First-principles data

[SevenNet-0 (machine-learned potential)] orthorhombic RuCu5Pd3 (Imm2, no. 44): average volume per atom = 13.4 Å³ per atom
[r2SCAN-L] MgLaPd2 (R-3m): average volume per atom = 21.9 Å³ per atom
[DFT (r2SCAN)] tetragonal Pb3O4 (P4_2/mbc, no. 135), +1% biaxial strain in the (100) plane: average volume per atom = 18.9 Å³ per atom [measured: unstrained Pb3O4 (P42/mbc): volume 18.20 Å³/atom (293 K, diffraction)]
[DFT (PBEsol)] monoclinic Te2SeSO8 (Cm, no. 8), +1% uniaxial strain along [010]: average volume per atom = 15.1 Å³ per atom
[PET-OMat-S+D3(BJ) (machine-learned potential)] C2H9N4O4P (Cc): average volume per atom = 9.0 Å³ per atom [measured: volume 9.31 Å³/atom (293 K, diffraction)]
[hybrid DFT (HSE06)] tetragonal MnCu5Al (P4/mmm, no. 123) (remark: not the ground state): average volume per atom = 14.1 Å³ per atom
[DFT (r2SCAN)] monoclinic Cd2Zn4S2TeSe3 (Cm, no. 8): average volume per atom = 24.5 Å³ per atom
[MACE-MPA-0 (machine-learned potential)] orthorhombic NiCu3Al8 (C222, no. 21), at 12 GPa: average volume per atom = 13.3 Å³ per atom
[DFT (PBEsol)] Pb4Hf3O10 (I4/mmm): average volume per atom = 14.4 Å³ per atom
[hybrid DFT (HSE06)] Sr3C (Cmme), at 1 GPa: average volume per atom = 35.1 Å³ per atom
[r2SCAN+rVV10] trigonal GeHfS2Te2 (P-3m1, no. 164): average volume per atom = 24.3 Å³ per atom
[hybrid DFT (HSE06)] Pb3STeSe (C2/m), +2.4% biaxial strain in the (100) plane: average volume per atom = 30.8 Å³ per atom
[SOGGA] cubic AuPAs (P2_13, no. 198): average volume per atom = 18.3 Å³ per atom
[DFT (PBEsol)] hexagonal La5ZnPb3 (P6_3/mcm, no. 193): average volume per atom = 30.7 Å³ per atom
[DFT (LDA)] trigonal Ru2Mn (P-3m1, no. 164) (remark: not the ground state; doubtful): average volume per atom = 12.6 Å³ per atom
[PET-OMat-S (machine-learned potential)] monoclinic PbMgSe2 (C2/m, no. 12): average volume per atom = 25.5 Å³ per atom